Simulation summary

| crystal | space group | method | remark | calculated band gap [eV] | experimental value |
|---|---|---|---|---|---|
| RbCu₂TaS₄ | Ama2 | HSE06 | - | 3.17 | - |
| layered hexagonal MgMoN₂ | - | HSE06 | - | 1.24 | - |
| AlSiTe₃ | P3̄1m | HSE06 | - | 1.72 | - |
| W3TeO12 | P1 | HSE06 | - | 3.33 | - |
| Sr₄Cu₂O₇ | Cmmm | r2SCAN+U | - | 0.61 | - |
| orthorhombic GdAlO₃ | - | r²SCAN | - | 4.82 | optical gap = 7.08 eV (host exciton energy) |
| Ag2HgSiTeS3 | Cm | DD-r2SCANH with spin-orbit coupling | - | 1.24 | - |
| In₂SnTe | I4̄2d | evGW0 | - | 0.26 | - |
| CdAlSbS | R3m | HSE06 | - | 1.03 | - |
| CsTmHgS3 | Cmcm | HSE06 | 4f levels left out | 3.06 | - |
| K₂MgTe₂ | Ibam | HSE06 with spin-orbit coupling | - | 3.16 | - |
| elpasolite Cs₂NaMoCl₆ | - | HSE06 | - | 3.62 | - |
| Co₂FeAl | Fm3̄m | r²SCAN | - | 0.00 | - |
| Zn2TiON2 | Cmc21 | HSE06 | - | 3.69 | - |
| AlSe | P6₃/mmc | optB86b-vdW | - | 1.14 | - |
| stannite-type Cu₂ZnSiTe₄ | - | DD-RSH-CAM with spin-orbit coupling | - | 0.97 | band gap = 1.47 eV (tetragonal) |
| MgCu₂ | Cmcm | r2SCAN+rVV10 | - | 0.00 | MgCu2 (Fd-3m): band gap = 0 eV (a metal, no gap) |
| RbMoO(PO4)Cl | P4/nmm | r2SCAN+U | - | 2.33 | - |
| CuCd2GaTe4 | I-4 | DD-r2SCANH with spin-orbit coupling | - | 1.13 | - |
| Dy₂TeS₂ | Immm | HSE06 | 4f levels left out | 2.56 | - |
| kesterite Cu₂ZnGeS₄ | I4̄ | HSE06 | - | 2.00 | band gap = 2.11 eV (10 K, optical transmission) |
| ordered Ga₀.₅Al₀.₅Sb | P4̄m2 | DD-r2SCANH with spin-orbit coupling | - | 0.88 | - |
| Zn₄B₆O₁₂Se | I4̄3m | HSE06 | - | 6.20 | band gap = 4.42 eV (optical) |
| ZnBeTe₂ | P4̄m2 | HSE06 | - | 2.54 | - |
| chalcopyrite MgSiP₂ | - | HSE06 | - | 1.96 | band gap = 2.34 eV (chalcopyrite, UV-vis-NIR transmittance) |
| Ag₃PSe₄ | Pmn2₁ | DD-r2SCANH with spin-orbit coupling | - | 1.54 | - |
| beta-AuSe | - | HSE06 | - | 0.00 | band gap = 0.7 eV (β, bulk) |
| orthorhombic CaTiO₃ | - | HSE06 | - | 3.94 | band gap = 3.62 eV (orthorhombic perovskite, powder, 300 K, UV-vis diffuse reflectance) |
| InIrO4 | P21/c | r2SCANh | - | 0.57 | - |
| ordered GeTe₀.₅Se₀.₅ | R3m | r2SCAN+rVV10 | - | 0.59 | - |
| R-Nb2O5 | C2/m | r2SCANh | - | 3.60 | Nb2O5 (orthorhombic, Pbam): band gap = 3.5 eV |
| Pt₃Se₄ | R3̄m | optB86b-vdW | - | 0.00 | - |